Within HSE06, HgZnS2 (P3m1, trigonal) is found to have a volume of 23 Å³ per atom.
Within r²SCAN, LuBiO3 (R3c, rhombohedral) is found to have a volume of 15 Å³ per atom.
Pd2SeS (P-4m2, tetragonal) was studied in r2SCAN+rVV10, where its volume equals 20 Å³ per atom.
Si2Te (P2/c, monoclinic) was studied in optB86b-vdW, where its volume equals 25 Å³ per atom.
Within r²SCAN, Zr2TaC2 (R-3m, rhombohedral) is found to have a volume of 15 Å³ per atom.
CdGaAsS (Pmn2_1, orthorhombic) was studied in r2SCAN+rVV10, where its volume equals 24 Å³ per atom.
Within r²SCAN, Sc3Al5O12 (Ia-3d, cubic) is found to have a volume of 10 Å³ per atom.
HoFeC2 (Amm2, orthorhombic) was studied in r²SCAN, where its volume equals 12 Å³ per atom.
Within r²SCAN, NbCuAl (Amm2) is found to have a volume of 15 Å³ per atom.
Sr4MnTiO8 (Cmmm, orthorhombic) was studied in r2SCAN+U, where its volume equals 13 Å³ per atom.
Within r²SCAN, ScZr2N3 (C2/m, monoclinic) is found to have a volume of 12 Å³ per atom.
In the lab, AlTaO4 (C2/m) shows a volume of 11.73 Å³/atom (diffraction). AlTaO4 (C2/m) was studied in GGA-PBEsol, where its volume equals 12 Å³ per atom.
Within r2SCAN+rVV10, K2SnTe5 (I4/mcm, tetragonal) is found to have a volume of 34 Å³ per atom.
Within r2SCAN+U, CeMn3Cr4O12 (Im-3, cubic) is found to have a volume of 10 Å³ per atom.
Within r²SCAN, Gd3CdAlS7 (P6_3, hexagonal) is found to have a volume of 22 Å³ per atom.
MgCdSe2 (P-4m2) was studied in HSE06, where its volume equals 28 Å³ per atom.
Lu4Al2O9 (P2_1/c, monoclinic) was studied in r2SCAN0, where its volume equals 13 Å³ per atom.
Within HSE06, RbCu3Se2 (C2/m) is found to have a volume of 21 Å³ per atom.
Measurements on Fe2TiSn (Fm-3m) find a volume of 14.01 Å³/atom (diffraction). Within r²SCAN, full-Heusler Fe2TiSn is found to have a volume of 14 Å³ per atom.
SrAg2GeS4 (I222, orthorhombic) was studied in HSE06, where its volume equals 23 Å³ per atom.
Within r²SCAN, Hf2Zr2C3 (C2/c, monoclinic) is found to have a volume of 15 Å³ per atom.
Experiment gives Sc7BCl12 (R-3) a volume of 21.75 Å³/atom (diffraction). Within r²SCAN, Sc7BCl12 (R3, rhombohedral) (treated as non-magnetic) is found to have a volume of 22 Å³ per atom.
Within r²SCAN, Cr8Ru (R-3, rhombohedral) is found to have a volume of 13 Å³ per atom.
Within r²SCAN, Bi2NiMnO6 (P2_1/c, monoclinic) is found to have a volume of 12 Å³ per atom.